(1 0 0) tetragonal Ti$_2$CO$_2$ surface in I$\bar{4}$m2, 8.2 Å film | LDA | EA 4.30 eV
GaAl$_4$, (001)-oriented film, about 12 Å thick ({311} on the underlying cubic axes), with Tl for the outermost Al | PBEsol | average nearest-neighbour interatomic distance 2.826 Å | thickness d from the bottommost to the topmost atom 11.75 Å | nearest-neighbour distance from a substitution site to the rest of the slab 3.034 Å
(0 0 1) BC8 carbon surface, 4.5 Å film, hydrogen-capped | LDA | calculated band gap E$_g$ 2.86 eV; vs measured: bulk C (diamond, Fd-3m): band gap = 5.45 eV
(11$\bar{2}$0) hexagonal MnCoGe surface in P6$_3$/mmc, 6.0 Å film | PBEsol | mean density of states in a window of roughly ±0.2 eV centred on E$_F$ 0.915 states/eV per atom | highest spin moment of any atom 2.855 μ_B
hexagonal chromium mononitride (CrN) in P$\bar{6}$m2 | PBE (remark: doubtful: it includes the strain energy of another functional's geometry) | enthalpy of formation -0.52 eV atom⁻¹; vs measured: CrN (NaCl type, Fm-3m): formation enthalpy = -118.1 kJ/mol
tetragonal InGa$_2$Sn$_3$ in I$\bar{4}$m2 | PBE | enthalpy of formation 0.08 eV atom⁻¹
(1 0 0) monoclinic Pd$_2$Ni$_3$ surface in C2/m, 11.2 Å film | MEAM (force field) | surface energy 1.75 J m⁻²
(10$\bar{1}$0) wurtzite germanium carbide surface in P6$_3$mc, 8.4 Å film, hydrogen-capped | PBEsol | EA 1.81 eV
(1 1 0) tetragonal AlScGaN$_3$ surface in I4mm, 8.6 Å film | TPSS | VBM depth below vacuum 4.05 eV
(0 1 0) monoclinic CdZnTe$_2$ surface in Cm, 6.6 Å film | MACE-MPA-0+D3(BJ) (machine-learned potential) | surface energy 0.37 J m⁻²
InAl3P4 in Cm | PBE | directional harmonic mean hole mass ⟨1/m$_h$*⟩⁻¹ 0.385 m_0 | maximum zone-centre vibrational frequency of the computational cell 422.0 cm⁻¹
CdHgZnTe$_3$, (010)-oriented film, about 9 Å thick ({100} on the underlying tetragonal axes) | HSE06@PBE | calculated band gap E$_g$ 1.72 eV
In2Ga in I4/mmm, (001) surface, 18.9 Å film | PET-OMAD-S (machine-learned potential) | surface energy 0.45 J m⁻²
3R-MoS2 in R3m, sheet, 1 layer | HSE06 | EA 3.93 eV; vs measured: MoS2 (P63/mmc): electron affinity = 4 eV
2H-gallium(II) sulfide, 2D slab, 1 layer | r2SCAN | VBM depth below vacuum 6.57 eV; vs measured: GaS (P63/mmc): ionisation energy = 6.5 eV (ultraviolet photoemission in ultrahigh vacuum)
monoclinic GaAlN$_2$ in Cm, neutral missing gallium atom (site 2 of 3), 36-atom cell | PBE | net magnetic moment of the simulation cell (spin only) 3 μ_B | highest spin moment of any atom 0.222 μ_B
(0 0 1) wolframite-type zinc tungstate surface, 5.0 Å film | HSE06@PBE | calculated band gap E$_g$ 5.71 eV
rhombohedral Co$_3$GaSnS$_2$ in R$\bar{3}$m, lead replacing gallium, 1 in 4 | PBEsol | lattice parameter a 5.230 Å | unit cell dimension c 12.88 Å | average bond length at the dopant site (6 nearest neighbors) 2.727 Å | change in cell volume per atom 2.207 %
rhombohedral GeSiCSn in R3m, phosphorus replacing carbon, 1 in 7 | r2SCAN (remark: doubtful) | mean density of states in a window of roughly ±0.4 eV centred on E$_F$ 0.130 states/eV per atom
orthorhombic Na$_2$CdSiO$_4$ in C222$_1$, neutral helium interstitial, 32-atom cell, from the pure elements | r2SCAN | defect formation enthalpy ΔH$_f$ 0.47 eV
tetragonal IrPd$_2$NiGe$_2$ in P$\bar{4}$m2 | PBEsol | mean density of states in a window of roughly ±0.2 eV centred on E$_F$ 0.377 states/eV per atom
ZnSiTe3 in R3m, sheet, 1 layer | rev-vdW-DF2 | mean density of states in a window of roughly ±0.2 eV centred on E$_F$ 0.403 states/eV per atom
D022 zirconium trialuminide, mercury replacing aluminum (site 2 of 2), 1 in 27 | PBEsol (remark: doubtful: it includes the strain energy of another functional's geometry) | ΔE$_{sub}$ -0.13 eV
(11$\bar{2}$0) rhombohedral InAlPAs surface in R3m, 8.2 Å film | PBE | surface energy 0.53 J m⁻²
ScAlN2 in C2/m, Pb substituting for Al (site 2 of 2), 1 in 6 | PET-OMAD-S (machine-learned potential) | ΔE$_{sub}$ 6.06 eV
monoclinic WMoGe$_2$Si$_2$ in C2/m | PET-MAD-S 1.6 (machine-learned potential) | enthalpy of formation -0.15 eV atom⁻¹
Pt2Pd2Se4Te3S, sheet | PBE (remark: doubtful) | VBM depth below vacuum 5.15 eV
(0001) A-type lanthana surface, 12.4 Å film | LDA | calculated band gap E$_g$ 3.94 eV; vs measured: bulk La2O3 (hexagonal, P-3m1): band gap = 5.8 eV
(0 1 0) orthorhombic Sc$_4$AlInN$_6$ surface in Pmmn, 4.7 Å film | PET-MAD-S 1.6 (machine-learned potential) | surface energy 3.22 J m⁻²
(0 1 0) orthorhombic YTlBr$_4$ surface in Cmmm, 5.2 Å film | PBEsol | EA 3.21 eV
ilmenite (TiFeO$_3$), (10$\bar{1}$1) facet, 8.3 Å film | r2SCAN | highest spin moment of any atom 3.419 μ_B
Pb4SeS3 in Pm-3m | PBE | shear modulus (VRH average) 28.75 GPa | E$_{Hill}$ 72.57 GPa | mixing energy relative to PbSe and PbS in the Fm$\bar{3}$m structure 10.02 meV/atom | ν$_H$ 0.262 | longitudinal acoustic velocity (polycrystalline average) 3.458 km/s | speed of sound (shear waves, polycrystal) 1.963 km/s